DFT (r2SCAN) predicts that the (100) surface of Al4ZnPd (space group I422, tetragonal) (6.2 Å film) (remark: doubtful) has an electronic density of states near the Fermi level (within about 0.2 eV) of 0.459 states/eV per atom.

DFT (PBE) gives the (11-20) surface of wurtzite mercuric selenide (10.9 Å film) (remark: doubtful: it includes the strain energy of another functional's geometry) a surface formation energy of 0.1 J/m².

As measured, unstrained Se (P3121) has a band gap of 1.74 eV. HSEsol predicts that trigonal selenium (under +1.6% of biaxial strain in the (0001) plane) has a theoretical maximum gap around the Fermi energy of 1.248 eV and a theoretical energy gap between occupied and unoccupied states of 1.248 eV.

DFT (PBE) predicts that Li3InGa (space group R3m) has an elastic stiffness c33 of 83.12 GPa and an elastic stiffness c44 of 22.10 GPa.

DFT (PBE) predicts that NbTaLiNaO6 (space group R3, rhombohedral) has a reciprocal of the direction-averaged inverse hole effective mass of 2.496 m_e and an energy relative to the composition-weighted average of NaLiNb2O6 and NaLiTa2O6 in their R3 forms of 2.170 meV/atom.

DFT (r2SCAN) predicts that substitutional Cl on the O site (Cl_O) in titania (TiO2) (space group Fd-3m, cubic) (1 in 16) has a total spin magnetic moment of the cell of 1 μ_B and a maximum spin magnetic moment on a single atom of 0.322 μ_B.

DFT (PBEsol) predicts that the (100) surface of RuTiO4 (space group Cmmm, orthorhombic) (6.5 Å film) has a net magnetic moment μ of 0.0 μB/atom.

PBEsol0 predicts that HfGeTi2O8 (space group P3) (remark: doubtful: it includes the strain energy of another functional's geometry) has an energy relative to the composition-weighted average of GeTiO4 and HfTiO4 in their P321 forms of -24.16 meV/atom.

DFT (PBE) gives neutral O at an interstitial site (O_i) in rock salt tantalum monocarbide (space group Fm-3m, cubic) (32-atom cell) a maximum displacement of a host atom from its unrelaxed position of 0.356 angstrom.

DFT (PBEsol) gives a neutral Li-on-Ga antisite defect (Li_Ga) in GaAuLi2 (space group F-43m, cubic) (32-atom cell) an electronic density of states near the Fermi level (within about 0.4 eV) of 0.295 states/eV per atom.

DFT (PBE) gives a neutral N vacancy (V_N) (next to 6 Ti) in InTi2N3 (space group P-3m1, trigonal) (24-atom cell) (remark: doubtful) an electronic density of states near the Fermi level (within about 0.4 eV) of 0.352 states/eV per atom.

PET-OMAD-S (machine-learned potential) predicts that the (11-20) surface of CdZnSe2 (space group P3m1) (8.4 Å film) has a surface formation energy of 0.3 J/m².

DFT (PBE) gives substitutional Hf on the Zr site (Hf_Zr) in cubic Laves phase Mo2Zr (25% Hf) an electronic density of states near the Fermi level (within about 0.4 eV) of 0.634 states/eV per atom.

SCAN gives Ag3ClF2 (space group I4/mmm) (remark: doubtful: it includes the strain energy of another functional's geometry) a ΔHf of -0.9 eV/atom.

PET-OMat-S+D3(BJ) (machine-learned potential) gives a sheet of MoSeTe (space group P6_3mc, hexagonal) (1 layer) a ΔHf of -0.3 eV/atom.

SevenNet-l3i5 (machine-learned potential) predicts that SnIrO4 (space group Cmmm, orthorhombic) has a bulk modulus B0 of 211 GPa.

vdW-DF-C09 predicts that a neutral O interstitial in MgSn3Zn2O6 (space group Pm) (24-atom cell, from the pure elements) (remark: doubtful: it includes the strain energy of another functional's geometry) has a ΔEf of -2.8 eV.

PBE+D3(BJ) gives a sheet of GaInS2 (space group P-3m1, trigonal) (2 layers) a cleavage energy of 0.3 J/m².

r2SCAN+D3(BJ) gives TaWS2Te2 (space group Cm) a ΔHf of -0.6 eV/atom.

optB88-vdW predicts that Ti4Ge2Ni5Si (space group C2, monoclinic) has an electronic density of states near the Fermi level (within about 0.4 eV) of 0.823 states/eV per atom.

PBE+D3 predicts that a neutral Ag vacancy (V_Ag) in Al2CuAgO4 (space group P-6m2, hexagonal) (32-atom cell, from the pure elements) (remark: doubtful: it includes the strain energy of another functional's geometry) has a ΔEf of 1.0 eV.

DFT (r2SCAN) gives BiSbSTe2 (space group Pm, monoclinic) (remark: doubtful) an electron effective mass of 0.28 m_e.

In the lab, Mo2Se3Te (alloy, P63/mmc) shows an optical gap of 1.42 eV (1 layer, photoluminescence peak). r2SCAN+D3(BJ) predicts that substitutional Sc on the Mo site (Sc_Mo) (next to 3 Se and 3 Te) in Mo2Se3Te (space group P3m1, trigonal) (1 in 8) has a theoretical maximum gap around the Fermi energy of 0.310 eV and a theoretical energy gap between occupied and unoccupied states of 0.000 eV.

DFT (PBEsol) predicts that substitutional C on the N site (C_N) (next to 1 Ti and 5 Zr) in Ti3Zr2N5 (space group I4/mmm, tetragonal) (10% C) has an electronic density of states near the Fermi level (within about 0.4 eV) of 0.386 states/eV per atom.

DFT (PBEsol) gives pyrite-type nickel disulfide (space group Pa-3, cubic) an electronic density of states near the Fermi level (within about 0.4 eV) of 0.703 states/eV per atom.

DFT (PBE) gives a neutral Cu vacancy (V_Cu) (next to 4 As, 4 Co and 1 Sb) in Co2Cu2AsSb (space group P4mm, tetragonal) (24-atom cell) an electronic density of states near the Fermi level (within about 0.4 eV) of 0.681 states/eV per atom, a spin polarisation near the Fermi level of 5.10 % and a maximum spin magnetic moment on a single atom of 0.155 μ_B.

PBE+D3(BJ) gives a sheet of Janus PtSSe (3 layers) a cleavage energy of 0.7 J/m².

In the lab, undoped SiO2 (P42/mnm) shows an optical gap of 8.75 eV (single crystal, 290 K, optical absorption threshold). DFT-LDA predicts that N substituting for O in stishovite (SiO2) (space group P42/mnm) (6.25% N) has a theoretical maximum gap around the Fermi energy of 4.897 eV and a theoretical energy gap between occupied and unoccupied states of 0.266 eV.

Experimentally, SnTe (Fm-3m) has a work function of 5.1 eV (8e+20 carriers per cm³, p-type, from Al-Al2O3-SnTe junction, tunnelling). DFT (PBE) gives the (110) surface of rock salt tin(II) telluride (11.3 Å film) a WF of 4.4 eV.

DFT (PBEsol) gives the (11-20) surface of KCrS2 (space group R-3m) (5.4 Å film) a surface formation energy of 0.6 J/m².

DFT (PBEsol) predicts that the (100) surface of Pb4Se3Te (space group C2/m, monoclinic) (14.3 Å film) (remark: doubtful: the cells may differ in a second way, such as a distortion that only some of them made, so their differences needn't come from the stated change) has a surface formation energy of 0.5 J/m².

DFT (PBEsol) gives the (11-20) surface of Na6SbBi (space group P-6m2, hexagonal) (13.4 Å film) an ionization potential of 3.5 eV.